crystal; symmetry; case; functional; remark; result; expt.
MoNbRuCu; P2/m; -; PBEsol; -; "density of states within about 0.2 eV of the Fermi energy 0.711 states/eV per atom; Fermi-surface average of v_F 4.545 10⁵ m/s; VRH shear modulus G 84.93 GPa; isotropic Young's modulus in the Voigt–Reuss–Hill (VRH) scheme 228.1 GPa; directionally averaged bare plasma frequency 6.072 eV; direction-averaged resistivity scaling figure of merit (ρ_0λ) 7.745 10⁻¹⁶ Ω m²"; -
Li2BrClF8; P-4; -; r2SCAN+D3(BJ)-ATM; doubtful: it relaxed to a cell whose proportions differ from the given one's by over 8%; volume 14.0 A^3/atom; -
Ga4AsBi3; R3m; -; SevenNet-l3i5 (machine-learned potential); -; volume 31.0 A^3/atom; -
SrNbSbO6; P312; -; PBEsol; -; calculated energy band gap 2.69 eV; -
C2Cl4S2; P2_1/c; at 3 GPa; HSE06+D3(BJ); without LO-TO splitting; maximum zone-center phonon frequency (no LO-TO splitting) 898 cm-1; -
NaCuC2; P4/mmm; +0.5% uniaxial strain along [100]; rev-vdW-DF2; -; "E(ε) − E(0) 0.022 meV per atom; uniaxial stress σ (positive in tension) 0.191 GPa"; -
TiRuAl5; P4/mmm; -; PET-OMAD-S (machine-learned potential); -; lowest zone-centre optic mode frequency (negative when imaginary) 166.9 cm-1; -
TiTe3; P21/m; at 4 GPa; LDA; -; density of states within about 0.2 eV of the Fermi energy 0.399 states/eV per atom; -
TiAuZnGa; Pmmm; -; r2SCAN; -; room-temperature resistivity 16.4 μΩ cm; -
PbGe2SeTe2; P3m1; -; SCAN+rVV10; -; ΔH_f -0.20 eV atom⁻¹; -
Cs2SrCd2S4; C2/m; -; PBEsol0; -; calculated smallest valence-to-conduction band gap at the same k-point 3.512 eV; -
Sn7Ge4Si; P3m1; -; HSE06; -; density of states within about 0.4 eV of the Fermi energy 0.065 states/eV per atom; -
In2Ga2STe3; P3m1; +1.5% biaxial strain in the (0001) plane; HSE06+D3(BJ); -; calculated energy band gap 0.72 eV; -
CGe2Si2; R3m; -; GFN1-xTB (tight binding); -; volume 18.2 A^3/atom; -
Cd3ZnTe4; P3m1; -; r2SCAN; -; "lowest zone-centre optic mode frequency (negative when imaginary) 24.61 cm-1; average lattice thermal conductivity at 300 K 4.021 W m-1 K-1; κ_L (⊥ c, 300 K) 4.095 W m-1 K-1; κ_L along the c axis at 300 K 3.875 W m-1 K-1; isotopically pure lattice thermal conductivity κ_pure at 300 K, averaged over x, y and z 4.086 W m-1 K-1"; -
BaAlGaB2O7; R3; -1.2% uniaxial strain along [11-20]; PET-OMat-S (machine-learned potential); -; volume 15.6 A^3/atom; -
ScBiSb2Se2Te4; Pm; -; HSE06+D3(BJ); -; calculated energy band gap 0.91 eV; -
AgAlSO5; C2/c; -; PBEsol; -; ΔH_f -1.60 eV atom⁻¹; -
PdIn2; Fm-3m; -; PBEsol; -; "density of states within about 0.2 eV of the Fermi energy 0.374 states/eV per atom; Fermi-surface average of v_F 11.70 10⁵ m/s; VRH shear modulus G 27.42 GPa; isotropic Young's modulus in the Voigt–Reuss–Hill (VRH) scheme 74.75 GPa; C11 125.0 GPa; C12 74.21 GPa"; -
TiRuCoGa; F-43m; -; PBEsol; -; volume 12.8 A^3/atom; -
LuCo2BGe; I4mm; -; MACE-MPA-0 (machine-learned potential); -; "C44 75.46 GPa; Hill-averaged Poisson ratio 0.266; polycrystalline longitudinal elastic wave velocity v_l 4.639 km s⁻¹; polycrystalline shear wave velocity 2.619 km s⁻¹; θ_D from the mean sound velocity 368.7 K"; -
Al3P2As; C222; at 1.5 GPa; r2SCAN; -; volume 20.9 A^3/atom; -
CaIn2Si2; P-3m1; -; PBEsol; without LO-TO splitting; maximum zone-center phonon frequency (no LO-TO splitting) 282 cm-1; -
corundum-type Mn2O3; R-3c; -; RPA@r2SCAN; -; ΔH_f -1.94 eV atom⁻¹; Mn2O3 (phase not stated): formation enthalpy = -971 kJ/mol (298 K)
Mg2Pd; I4/mmm; -; optB86b-vdW; -; volume 17.7 A^3/atom; -
MgCd2ZnSe4; Pm; -; DD-RSH-CAM; -; calculated smallest valence-to-conduction band gap at the same k-point 2.621 eV; -
Ba2MgB2O6; R-3m; -; LDA; -; volume 11.9 A^3/atom; volume = 12.38 Å³/atom (diffraction)
CsMg4Sb3; P4/mmm; at 2 GPa; HSE06; -; lowest zone-centre optic mode frequency (negative when imaginary) 51.13 cm-1; -
Sc2As; P-62m; -; rev-vdW-DF2; -; calculated energy band gap 0.00 eV; -
ZnNi2AuN; P4/mmm; on the lattice of MgNi2AuN; LDA; -; "density of states within about 0.2 eV of the Fermi energy 0.679 states/eV per atom; maximum atom-resolved spin moment 0.000 Bohr magnetons"; -
SrCa3S4; P4/mmm; -; vdW-DF; -; volume 25.5 A^3/atom; -
ScNbO4; Cmc2_1; +2.4% biaxial strain in the (001) plane; HSE06; -; "calculated smallest valence-to-conduction band gap at the same k-point 4.355 eV; E(ε) − E(0) 12.81 meV per atom; mean in-plane stress σ_∥ (positive = tensile) 6.550 GPa"; ScNbO4 (P2/c): optical gap = 4.8 eV (from a fit with excitons, not a Tauc plot, at room temperature, by diffuse reflectance, on a powder)